First-principles data

HSE06 gives Al5P2AsSb2 (R3m) (R3m order with 21% unlike pairs) a calculated bandgap of 0.9 eV.
SevenNet-l3i5 (machine-learned potential) predicts that RuSi2Zr6 (P-62m) has a c44 of 48.03 GPa, a νH of 0.348, a longitudinal wave velocity of the polycrystalline aggregate of 5.156 km s⁻¹, a polycrystalline transverse sound velocity of 2.487 km s⁻¹ and a Debye temperature ΘD from the average sound velocity of 306.4 K.
r2SCAN predicts that GaHf2Ni4Zn (P-3m1) (+1.6% uniaxial strain along [1-100]) has a cell volume per atom of 14 Å^3/atom.
r2SCAN gives AlIn5N6 (P3m1) a crystal density of 6.424 g/cc, an avg. NN distance rNN of 2.090 Å, a lattice parameter a of 3.461 Å, a lattice parameter c of 17.07 Å and a ⟨d⟩ from the N site to its 4 NNs of 2.126 Å.
Stillinger-Weber (force field) predicts that Hg4Se5TeZn2 (P3m1) (remark: without LO-TO splitting) has a maximum zone-center phonon frequency (no LO-TO splitting) of 313 cm-1.
r2SCAN gives Nb6O16Pb (Amm2) a cell volume per atom of 13 Å^3/atom.
GW (G0W0 from r²SCAN) gives BaCaGeS4 (P2_1/m) (-1% uniaxial strain along [100]) a calculated direct gap Eg,dir of 4.443 eV.
r2SCAN gives CuLa2N3 (Immm) (+2.4% biaxial strain in the (100) plane) a cell volume per atom of 15 Å^3/atom.
r²SCAN+D3(BJ) predicts that C14H24Si2 (C2/m) (at 1.5 GPa) (remark: doubtful) has a CBM effective mass of 1.89 m0.
PBEsol predicts that Ba2CdH6 (I4/mmm) has a calculated direct gap Eg,dir of 2.176 eV.
r2SCAN gives Al5As3B3Sb5 (R3m) a c44 of 38.34 GPa, a νH of 0.253, a hardness (Vickers, empirical estimate) of 6.344 GPa, a longitudinal wave velocity of the polycrystalline aggregate of 5.296 km s⁻¹, a polycrystalline transverse sound velocity of 3.046 km s⁻¹ and a Debye temperature ΘD from the average sound velocity of 354.4 K.
r2SCAN predicts that K2NiF4-type FeO4Sr2 (spins up-up-down-down) has a max. atomic spin moment ms of 3.294 μ_B. In the lab, FeO4Sr2 (I4/mmm) shows an ordered moment of 2.65 μB (for Fe, 1.8 K, neutron powder diffraction).
PBEsol+DMFT gives Au5Ni4Pd (Cmmm) a maximum long-time d-shell magnetic moment in the paramagnetic phase of 0.549 μ_B, a largest equal-time local magnetic moment of any d shell of 1.026 μ_B and a ratio of the quasiparticle effective mass to the band mass of 3.307.
PET-MAD-S 1.6 (machine-learned potential) gives Cl5Rb2SeV (I4mm) a cell volume per atom of 27 Å^3/atom.
LDA predicts that Mg4O8SiSn (P3m1) (-2% uniaxial strain along [1-100]) has a hole effective mass mh* harmonically averaged over directions of 3.347 m0.
RPA@PBEsol gives CCrWZr (P-6m2) (remark: doubtful: it includes the strain energy of another functional's geometry) an E_form of 0.0 eV/atom.
r2SCAN predicts that C3Cr2Ta2 (C2/m) has a Debye temperature ΘD from the average sound velocity of 585.9 K.
LDA gives Hf2NZr (P4/nmm) a density of electronic states g(E) within roughly 0.2 eV on either side of the Fermi level of 0.717 states/eV per atom.
HSE06 predicts that CoRu5Sn6 (C2/m) has a magnetic moment per atom of 0.4 μB/atom.
r2SCAN predicts that Ti5Fe4Au (P4/mmm) has a cell volume per atom of 14 Å^3/atom.
r2SCAN predicts that HfRuGe (Pnma) (+0.5% biaxial strain in the (100) plane) has a lattice parameter a of 6.405 Å, a b-axis lattice constant of 4.157 Å, a lattice parameter c of 7.446 Å, a crystal density of 11.80 g/cc, an avg. NN distance rNN of 2.599 Å and a minimum first-shell distance around Ru of 2.482 Å.
MACE-MPA-0 (machine-learned potential) gives Pt3Ag7 (Amm2) a cell volume per atom of 17 Å^3/atom.
OFR2 gives Pd5Zn3 (Cmmm) (+3% biaxial strain in the (010) plane) a density of electronic states g(E) within roughly 0.2 eV on either side of the Fermi level of 0.388 states/eV per atom.
HSE06 gives Co8HfNb3Ru4 (Pm-3m) a calculated bandgap of 0.0 eV.
PBEsol predicts that VMnFeSn (F-43m) has a c44 of 100.6 GPa, a νH of 0.301, a longitudinal wave velocity of the polycrystalline aggregate of 6.323 km s⁻¹, a polycrystalline transverse sound velocity of 3.372 km s⁻¹ and a Debye temperature ΘD from the average sound velocity of 478.7 K.
PBEsol predicts that Ba6MnNi (P-31c) (remark: not the ground state) has a minimum optical phonon frequency ω_min at the Γ point (imaginary modes negative) of 26.35 cm-1.
HISS predicts that CoNi4 (I4/m) (+1.5% shear strain between [110] and [001]) has a density of electronic states g(E) within roughly 0.2 eV on either side of the Fermi level of 0.252 states/eV per atom, a near-EF spin polarization of -22.44 % and a max. atomic spin moment ms of 2.226 μ_B.
PBEsol predicts that Cd2GeO4 (Pbam) has an E_form of -1.4 eV/atom.
r²SCAN+D3(BJ) gives SrCuSF (P4/nmm) (remark: doubtful) a hole effective mass mh* harmonically averaged over directions of 1.012 m0.
r²SCAN+D3(BJ) gives C12H8O4S4 (C222_1) a lattice parameter a of 3.938 Å, a b-axis lattice constant of 29.76 Å, a lattice parameter c of 10.25 Å, a crystal density of 1.904 g/cc, an avg. NN distance rNN of 1.262 Å and a minimum first-shell distance around O of 0.974 Å. When C12H8O4S4 (C2221) is measured, a = 3.999, b = 29.96, c = 10.493 Å (293 K, diffraction, on the paper's own axes).
SevenNet-0 (machine-learned potential) gives Co3MoRu3Ta (P-4m2) (remark: without LO-TO splitting) a maximum zone-center phonon frequency (no LO-TO splitting) of 191 cm-1.
vdW-DF2 gives rock-salt AgCl (Fm-3m) a cell volume per atom of 24 Å^3/atom. Experimentally, AgCl (Fm-3m) has a volume of 21.33 Å³/atom (diffraction).